Calculated properties

formula, space group, system, method, result, measured
Al₅InN₆, Cm, "V_N (q = 0) (site 3 of 6), 36-atom cell, from the pure elements", PET-OMat-S (machine-learned potential), E_f 4.59 eV, -
GaP, -, "(110) face, 7.7 Å film", r2SCAN meta-GGA, ionisation energy 5.61 eV, ionisation energy 6.01 eV ((110) face)
NbScS₄, P2/m, "nanosheet, 1 layer", optB88-vdW, density of states within about 0.2 eV of the Fermi energy 0.101 states/eV per atom, -
cubic SnBaO₃, -, -, LAK, volume per atom 14.5 A^3/atom, volume 13.87 Å³/atom (diffraction)